First-principles data

According to rVV10, Hf₃ZrMo₂N₆ (P6̄m2, #187) has a density of states within about 0.4 eV of the Fermi level of 0.557 states/eV per atom.
At the DFT-LDA level, cobalt digermanide (Fm3̄m, #225) shows a volume of 14.2 Å³/atom.
According to optPBE-vdW, CrMn₂Ni (P4/mmm, #123) ([100] axis strained by +1.5%, remaining dimensions unchanged) (remark: doubtful) has a density of states within about 0.2 eV of the Fermi level of 0.888 states/eV per atom, a mean Fermi velocity of 2.182 10⁵ m/s, a spin polarisation near the Fermi level of -47.79 %, a largest spin moment on one atom of 2.772 μB, an energy relative to the unstrained cell of 1.320 meV/atom and a uniaxial stress, positive in tension of 2.497 GPa.
At the AM05 level, RhHf (Pm-3m) shows a volume of 16.7 Å³/atom. In the lab, it shows a volume of 16.80 Å³/atom (diffraction).
At the HSE06 hybrid DFT level, IrRuPt2O8 (Immm) shows a largest spin moment on one atom of 1.190 μB.
At the HSE06 hybrid DFT level, TiNbAu (P4/nmm, #129) (P = 16 GPa) shows a theoretical band gap of 0.00 eV.
At the PET-MAD-S 1.6 (machine-learned potential) level, GaAl₂PAs₂ (I4̄m2, #119) (-1% uniaxial deformation along [001]) shows a volume of 22.0 Å³/atom.
According to PET-OMAD-S (machine-learned potential), Ti₂AgPdGa₂ (P6̄m2, #187) (P = 12 GPa) (remark: without LO-TO splitting) has a highest zone-center phonon of 304 cm-1.